Q: What does DFT-r2SCAN give for orthorhombic Al3PSe3 (space group Pmm2)?
A: The net spin moment is 0.00 Bohr magnetons per atom.

Q: What does DFT-PBE give for orthorhombic InPt2Eu (space group Cmcm)?
A: The net spin moment is 0.00 Bohr magnetons per atom.

Q: What does r2SCAN+U give for AlV(BO3)2 (space group R-3) (remark: the magnetic order is undecided)?
A: The net spin moment is 0.20 Bohr magnetons per atom.

Task: estimate the DFT-r2SCAN result for cubic TiZnAc2O6 (space group Fm-3m).
Answer: net spin moment 0.00 Bohr magnetons per atom

Q: What does DFT-PBE give for cubic NbB12 (space group Fm-3m)?
A: The net spin moment is 0.00 Bohr magnetons per atom.

Task: estimate the DFT-PBE result for rhombohedral GdRbTe2 (space group R-3m).
Answer: net spin moment 0.00 Bohr magnetons per atom

Q: What does DFT-r2SCAN give for hexagonal V2NbB6 (space group P6/mmm)?
A: The net spin moment is 0.00 Bohr magnetons per atom.

Task: estimate the DFT-r2SCAN result for trigonal Al2NiS4 (space group P-3m1) (remark: the magnetic order is undecided).
Answer: net spin moment 0.29 Bohr magnetons per atom

Task: estimate the DFT-r2SCAN result for orthorhombic VKOF3 (space group Cmc21).
Answer: net spin moment 0.00 Bohr magnetons per atom

Q: What does DFT-r2SCAN give for monoclinic CdHgO2 (space group C2/m)?
A: The net spin moment is 0.00 Bohr magnetons per atom.

Q: What does DFT-r2SCAN give for hexagonal Nb6InS8 (space group P-6)?
A: The net spin moment is 0.00 Bohr magnetons per atom.

Q: What does DFT-r2SCAN give for Sr2CoSi2O7 (space group P-421m)?
A: The net spin moment is 0.00 Bohr magnetons per atom.
In experiments on it, the saturation moment per atom is 0.2917 μB (single crystal, in a saturating field, 2 K, high-field magnetization up to 32 T).

Q: What does r2SCAN+U give for RbFe2Cl6 (space group P-6m2)?
A: The net spin moment is 0.00 Bohr magnetons per atom.

Q: What does DFT-HSE06 give for tetragonal MnNaO2 (space group I41/amd)?
A: The net spin moment is 0.00 Bohr magnetons per atom.

Task: estimate the DFT-r2SCAN result for monoclinic RuCrLa2O6 (space group P21/c).
Answer: net spin moment 0.00 Bohr magnetons per atom

Q: What does DFT-HSE06 give for monoclinic Cd3TeSe2I4 (space group Pm)?
A: The net spin moment is 0.00 Bohr magnetons per atom.